formula	symmetry	system	method	remark	valence band maximum below the vacuum level [eV]	experiment
orthorhombic tin selenide	Pnma, #62	2D sheet, 1 layer	rVV10	-	4.53	SnSe (orthorhombic (GeS-type, Pnma)): ionisation energy 4.92 eV ((100) face, XPS secondary cut-off)
MgZnTe2	P3m1, #156	(11-20)-oriented surface, 6.6 Å film	HSE06@PBE	-	6.06	-
Hf4P2Se3SCl2	-	sheet	DFT-HSE06	doubtful	5.66	-
Pb2SeTe	R-3m, #166	(11-20)-oriented surface, 9.0 Å film	LAK	-	4.95	-